First-principles data

We ran PBE+D3(BJ) on ordered ZrS$_{1.5}$Te$_{0.5}$ in P3m1 and found that its ρ is 4.817 g/cc, its average nearest-neighbor distance ⟨d$_{NN}$⟩ is 2.626 angstrom, its unit cell dimension a is 3.594 angstrom, its unit cell dimension c is 12.52 angstrom and its mean Zr-site bond distance (CN = 6) is 2.661 angstrom.
When cesium copper bromide (CsCuBr$_{3}$) in P6$_{3}$/mmc is calculated with MACE-MPA-0 (machine-learned potential), the volume is 32.9 Å³/atom. Measurements on CsCuBr3 (C2221) find a volume of 30.98 Å³/atom (diffraction).